Calculated properties

compound	symmetry	case	functional	remark	result	experiment
monoclinic NaVP₂S₇	C2, #5	-	DFT (PBE)	-	ΔH_f -0.53 eV per atom	-
tetragonal NaGaTe₂	I4/mcm, #140	constrained to the NaInTe₂ lattice	PET-OMAD-S+D3(BJ) (machine-learned potential)	-	C44 9.06 GPa; ν_H 0.283	-
Ag2PbP2O7	P-1	-3% uniaxial strain along [100], other dimensions held	DFT (PBEsol)	-	CBM effective mass 1.34 m_0	-
rutile SnO2	P42/mnm	-	DFT (PBEsol)	-	volume per atom 12.1 Å^3/atom	volume = 11.97 Å³/atom (diffraction)
rhombohedral B₄AlNAs₄	R3m, #160	-	HSE06 hybrid DFT	-	theoretical bandgap 1.49 eV	-
Sc3Y2Al3N8	Cm	-2.4% biaxial strain in the (010) plane	PET-OMat-S+D3(BJ) (machine-learned potential)	-	strain energy per atom 14.93 meV/atom; mean biaxial stress (tension positive) -9.726 GPa	-
ordered ZrSe₁.₅S₀.₅	-	free-standing 2D crystal	DFT (PBEsol)	-	ΔH_f -1.38 eV per atom	-
monoclinic ordered NiGe₀.₅Si₀.₅	P2₁/m, #11	-	DFT (PBE)	-	minimum distance from Ni to its nearest neighbors 2.286 Å; longest Ni bond length in the first coordination shell 2.881 Å	-
ordered W₀.₅Mo₀.₅Se₂	-	free-standing 2D crystal, under an in-plane biaxial strain of -1.6%	HSE06@PBE	-	theoretical minimum direct energy gap 2.037 eV	-
tetragonal ordered CsBr₀.₅I₀.₅	P4/mmm, #123	-1.5% (001) biaxial strain	DFT (PBE)	-	a-axis length 4.455 Å; cell length c 9.121 Å; crystallographic density D_x 4.335 g/cc; mean nearest-neighbour distance 3.856 Å; minimum distance from Br to its nearest neighbors 3.823 Å; longest Br bond length in the first coordination shell 3.823 Å	-
rutile TiO2	P42/mnm	-	PBE+U	doubtful: it includes the strain energy of another functional's geometry	E − E(Pnma) -94.86 meV/atom	-
orthorhombic Si₄CGe₃	Amm2, #38	uniaxially strained by +0.5% along [010]	MACE-MPA-0 (machine-learned potential)	-	strain energy per atom 0.154 meV/atom; stress along the uniaxial loading direction (positive for tension) 0.537 GPa	-
trigonal ordered SbTe₀.₅Se₀.₅	P3m1, #156	-	PBE+D3(BJ)	-	ΔH_f -0.17 eV per atom	-
hexagonal ordered Sn₀.₅Ge₀.₅	P6₃mc, #186	uniaxially strained by +2.4% along [0001]	r2SCAN meta-GGA	-	theoretical bandgap 0.00 eV	-
tetragonal KBiHf₂O₆	I4̄2m, #121	-	DFT (PBE)	-	CBM effective mass 0.46 m_0	-
rhombohedral ordered Mg₀.₅Zn₀.₅O	R3̄m, #166	-	DFT (PBEsol)	-	ε_s 16.2	-
monoclinic BiInSb₂Te₆	Cm, #8	uniaxially strained by +2% along [010]	PBE+D3(BJ)	-	a-axis length 19.97 Å; b-axis lattice constant 4.396 Å; cell length c 7.337 Å; crystallographic density D_x 6.946 g/cc; mean nearest-neighbour distance 3.009 Å; minimum distance from Sb to its nearest neighbors 2.940 Å	-
delta-tungsten mononitride	-	-	AM05	-	lowest Γ-point phonon frequency excluding acoustic modes (imaginary reported as negative) 482.7 cm^-1	-
tetragonal YRu₂Si₂	I4/mmm, #139	-	RPBE	-	volume per atom 17.1 Å^3/atom	-
tetragonal Mn₂HfO₄	P4₁22, #91	-	PBE+U	-	maximum local spin moment 4.590 μB	-
GST124	-	free-standing 2D crystal	DFT (PBEsol)	doubtful	CBM effective mass 0.11 m_0	-
CoNiCu2	Pmm2	+0.5% uniaxial strain along [001]	DFT (PBE)	-	longest Co bond length in the first coordination shell 2.563 Å; mean lateral strain ε_lat -0.147 %	-
orthorhombic tantalum pentoxide	Cmmm, #65	uniaxially strained by +1.6% along [010]	PW91	-	strain energy per atom 2.710 meV/atom; stress along the uniaxial loading direction (positive for tension) 4.038 GPa	-
CuIn2Bi2	I4mm	-	PBE+D3(BJ)	-	theoretical bandgap 0.00 eV	-
tetragonal FeMn₇C₂	P4/mmm, #123	-	DFT (PBEsol)	doubtful	density of states at the Fermi energy 0.877 states/eV per atom; spin polarization near E_F 57.44 %; maximum local spin moment 2.911 μB	-
2H-copper indium oxide	-	-	HSE06 hybrid DFT	-	theoretical minimum direct energy gap 2.417 eV	-
tetragonal sodium bismuth titanate	P4mm, #99	under biaxial strain of +1.5% in the (001) plane, other dimensions fixed	r2SCAN meta-GGA	doubtful	CBM effective mass 0.90 m_0	-
orthorhombic NbSi	Cmmm, #65	-	DFT (PBEsol)	-	volume per atom 15.5 Å^3/atom	-
tetragonal SrCu₂S₂	I4/mmm, #139	constrained to the BaCu₂S₂ lattice	PET-OMat-S (machine-learned potential)	-	B_0 51 GPa	-
cubic lithium sulfide	Fm3̄m, #225	at a pressure of 4 GPa	DFT (PBE)	-	volume per atom 14.3 Å^3/atom	Li2S (Fm-3m) at ambient pressure: volume = 15.62 Å³/atom (diffraction)
orthorhombic Nb₃N₅	Cmcm, #63	uniaxially strained by +2.4% along [100]	DFT (PBE)	-	a-axis length 3.980 Å; b-axis lattice constant 10.22 Å; cell length c 10.27 Å; crystallographic density D_x 5.547 g/cc; mean nearest-neighbour distance 2.003 Å; minimum distance from N to its nearest neighbors 1.933 Å	-
tetragonal NiAg₃	P4/mmm, #123	uniaxially strained by -1.5% along [110]	LAK	doubtful	N(E) within ~0.2 eV of E_F 0.492 states/eV per atom	-